- Mo₂B₂O₉ (No. 6): r2SCAN mass density 3.59 g/cm3, energy above the convex hull of competing phases 28 meV atom⁻¹, E_coh 6.01 eV atom⁻¹
- LaTiO3 (R-3c): r2SCAN+U ΔE_f -3.56 eV atom⁻¹
- Ga2Ge3N4 (P1): r2SCAN ΔE_f -0.29 eV atom⁻¹
- copper metasilicate (CuSiO₃) (No. 60): r2SCAN+U volume 11.1 A^3/atom [measured: CuSiO3 (R-3): volume = 15.50 Å³/atom (diffraction)]
- Mg₂Al₂O₅ (No. 2): r2SCAN volume 9.4 A^3/atom
- Fe₂PdSn (No. 139): r2SCAN volume 15.0 A^3/atom
- MgCr₂ZrTe₅ (No. 187): r2SCAN+rVV10 ΔE_f -0.49 eV atom⁻¹
- Ca₂AlAsO₆ (No. 9), without spin polarization: r2SCAN volume 10.2 A^3/atom
- PrCo₃Cu₂ (No. 191): r2SCAN shear modulus 50 GPa, tensile modulus 130 GPa
- Al₃RhO₆ (No. 146): HSE06 calculated E_gap 4.43 eV
- ZrW (No. 150): r2SCAN volume 19.7 A^3/atom
- ErY₃Cu₄Ge₄ (No. 156): r2SCAN+rVV10 bulk elastic modulus 91 GPa